DFT-r2SCAN gives Zr2Cu [I4/mmm] an E$_{f}$ of -0.13 eV per atom. In the lab, Zr2Cu (I4/mmm) shows a formation enthalpy of -32.85 kJ/mol (high-temperature calorimetry).
r²SCAN+rVV10 gives Zr$_{2}$BrCl [R3m] an E$_{f}$ of -1.38 eV per atom.
DFT-r2SCAN gives BeP$_{8}$ (beryllium phosphide) [P$\bar{3}$1m] an E$_{f}$ of 0.20 eV per atom.
DFT-r2SCAN gives ZrMo3Tc4 [Im-3m] an E$_{f}$ of -0.09 eV per atom.
r²SCAN+rVV10 predicts that Hg$_{2}$Zn$_{2}$S$_{3}$O$_{12}$ [C2/c] has an E$_{f}$ of -1.37 eV per atom.
DFT-r2SCAN predicts that VP$_{4}$ (vanadium phosphide) [C2/c] has an E$_{f}$ of -0.45 eV per atom.
DFT-r2SCAN predicts that the Zr-Pd-Zn compound Zr$_{4}$PdZn [Cmmm] has an E$_{f}$ of -0.34 eV per atom.
DFT-r2SCAN gives DyPd₂Sn [P6₃/mmc, No. 194] an E$_{f}$ of -0.92 eV per atom.